[r²SCAN+D3(BJ)] Y2OS2 (Cmc21): ρ_calc = 4.435 g/cm³, average nearest-neighbor distance ⟨d_NN⟩ = 2.434 Å, unit cell dimension a = 3.788 Å, c-axis lattice parameter = 6.993 Å, d_avg (Y site to first-shell neighbours) = 2.500 Å
[PET-OMat-S (machine-learned potential)] Cr2 Ir3 Ru3 (No. 69): Debye temperature from elastic constants = 465.4 K
[PET-OMat-S (machine-learned potential)] Bi3 Nb4 Rh4 Sb1 (No. 215): v_t (polycrystal) = 1.715 km/s, Debye temperature from elastic constants = 208.6 K
[r²SCAN] InP (P42/mnm) (remark: without LO-TO splitting): highest phonon wavenumber at q = 0 (without LO–TO splitting) = 348 cm-1; vs observed: InP (zinc blende, F-43m): highest zone-centre phonon 305 cm⁻¹ (single crystal, 300 K, Raman scattering)